{"compound": "chromium tetraphosphide", "space_group": "C2/c", "method": "SCAN", "magnetic moment [μ_B/atom]": 0.40}
{"compound": "hexagonal zinc(II) sulfide", "method": "HSE06", "remark": "of the electrons alone, at long wavelengths", "index of refraction": 2.26, "double refraction": 0.0201, "lab value": "ZnS (wurtzite, P63mc): size of the birefringence 0.004 (single crystal, at 1400 nm); ZnS (zincblende, F-43m): refractive index 2.4 (300 K)"}
{"compound": "thallium bismuth disulfide", "space_group": "R3̄m", "system": "r2SCAN+rVV10 optimized structure", "method": "LAK", "calculated direct band gap [eV]": 1.01, "lab value": "band gap 0.4 eV"}
{"compound": "sphalerite-type cadmium(II) telluride", "method": "optB86b-vdW", "ΔE_f [eV atom⁻¹]": -0.37, "lab value": "formation enthalpy -92.5 kJ/mol (single crystal, 298 K)"}
{"compound": "NaSmP2S6", "space_group": "P21/c", "method": "revPBE", "cell length a [angstrom]": 12.388, "b [angstrom]": 7.493, "lattice parameter c [angstrom]": 11.353, "lattice parameter β [deg]": 112.44}
{"compound": "disodium ditungstate", "space_group": "Cmce", "method": "PBE", "ΔE_f [eV atom⁻¹]": -2.19, "lab value": "formation enthalpy -574.8 kcal/mol (298 K)"}
{"compound": "galena (lead sulphide)", "method": "r2SCANh", "ΔE_f [eV atom⁻¹]": -0.66, "lab value": "formation enthalpy -98 kJ/mol, or -0.508 eV/atom (rock-salt)"}
{"compound": "orthorhombic perovskite silver niobium oxide", "space_group": "Pbcm", "method": "HSEsol", "calculated direct band gap [eV]": 3.13, "lab value": "band gap 2.8 eV (polycrystal, UV-vis absorption)"}
{"compound": "orthoferrite samarium ferrite", "method": "r2SCAN0", "ΔE_f [eV atom⁻¹]": -3.02, "lab value": "formation enthalpy -1367 kJ/mol (compiled experimental thermochemistry)"}
{"compound": "orthorhombic molybdic oxide", "method": "LDA", "cell length a [angstrom]": 13.693, "b [angstrom]": 3.667, "lattice parameter c [angstrom]": 3.819, "lab value": "a = 13.855, b = 3.699, c = 3.962 Å (diffraction, on the paper's own axes)"}
{"compound": "CuAl2O4", "space_group": "Fd-3m", "method": "r2SCAN", "ΔE_f [eV atom⁻¹]": -2.51, "lab value": "formation enthalpy -1823 kJ/mol, or -2.6984 eV/atom (298 K)"}
{"compound": "KSi₂P₃", "space_group": "C2/c", "system": "structure from r2SCAN relaxation", "method": "DD-r2SCANH", "calculated VBM–CBM gap [eV]": 1.94}
{"compound": "Be₃Mn₄Si₃O₁₂S", "space_group": "P4̄3n", "method": "PBE", "remark": "in its own antiferromagnetic order", "magnetic moment [μ_B/atom]": 0.00}
{"compound": "Mg3Al2Si3O12", "space_group": "Ia-3d", "method": "r2SCAN+rVV10", "remark": "the highest polar mode's", "ω_TO(Γ) [cm⁻¹]": 982}
{"compound": "BaCuB₂O₅", "space_group": "C2", "method": "HSE06+D3", "cell length a [angstrom]": 6.452, "b [angstrom]": 9.124, "lattice parameter c [angstrom]": 3.932, "lattice parameter β [deg]": 96.26, "lab value": "a = 6.485, b = 9.165, c = 3.971 Å (on the paper's own axes)"}
{"compound": "1T-titanium(IV) telluride", "space_group": "P3̄m1", "method": "LDA", "cell length a [angstrom]": 3.666, "lattice parameter c [angstrom]": 6.335, "lab value": "a = 3.77, c = 6.49 Å (hexagonal)"}
{"compound": "half-Heusler titanium cobalt antimonide", "method": "PBEsol", "atomic volume [Å³/atom]": 16.4}
{"compound": "Ta₄AlC₃", "space_group": "P6₃/mmc", "method": "vdW-DF2", "atomic volume [Å³/atom]": 13.5, "lab value": "volume 12.64 Å³/atom (293 K, diffraction)"}
{"compound": "alpha-lanthanum(III) sulfide", "method": "BEEF-vdW", "atomic volume [Å³/atom]": 25.5, "lab value": "volume 25.78 Å³/atom (diffraction)"}
{"compound": "pyrite iron disulphide", "space_group": "Pa3̄", "method": "optB86b-vdW", "cell length a [angstrom]": 5.384, "lab value": "a = 5.42 Å (C2 (pyrite type), diffraction)"}
{"compound": "hcp Cd", "space_group": "P63/mmc", "method": "vdW-DF3-opt2", "G (polycrystalline average) [GPa]": 19.9, "polycrystalline elastic modulus E [GPa]": 52.5, "ν (polycrystalline)": 0.322, "stiffness matrix element C11 [GPa]": 109, "stiffness matrix element C12 [GPa]": 51.0, "stiffness matrix element C13 [GPa]": 30.9, "lab value": "shear modulus 24.1 GPa, Young's modulus 55 GPa (298 K), Poisson's ratio 0.3 (isotropic), C11 115.8 GPa (hcp, single crystal), C12 39.5 GPa (hexagonal, single crystal, 300 K), C13 39.9 GPa (single crystal, 300 K)"}
{"compound": "tetragonal platinum monosulfide", "method": "r2SCAN", "atomic volume [Å³/atom]": 18.8, "lab value": "volume 18.36 Å³/atom (diffraction)"}
{"compound": "thallous chloride", "space_group": "Pm3̄m", "method": "PBE", "atomic volume [Å³/atom]": 29.7, "lab value": "volume 29.68 Å³/atom (diffraction)"}
{"compound": "trirutile-type nickel tantalate", "method": "B3LYP", "atomic volume [Å³/atom]": 11.6, "lab value": "volume 11.33 Å³/atom (diffraction)"}